DFT results

Within PET-OMAD-S (machine-learned potential), double perovskite La2MgGeO6 (+1% uniaxial deformation along [11-20]) is found to have an average volume per atom of 11.9 Å³/atom.
Experiment gives Sb2Se2Te (R3m) a volume of 28.79 Å³/atom (diffraction). Within PET-OMat-S+D3(BJ) (machine-learned potential), Sb2Se2Te (R-3m) is found to have an average volume per atom of 28.2 Å³/atom.
CuMgZnAlS4 (I-4) was studied in DFT-LDA, where its average volume per atom equals 18.9 Å³/atom.
Within DFT (PBEsol), VNbCuO6 (P1) is found to have an average volume per atom of 13.3 Å³/atom.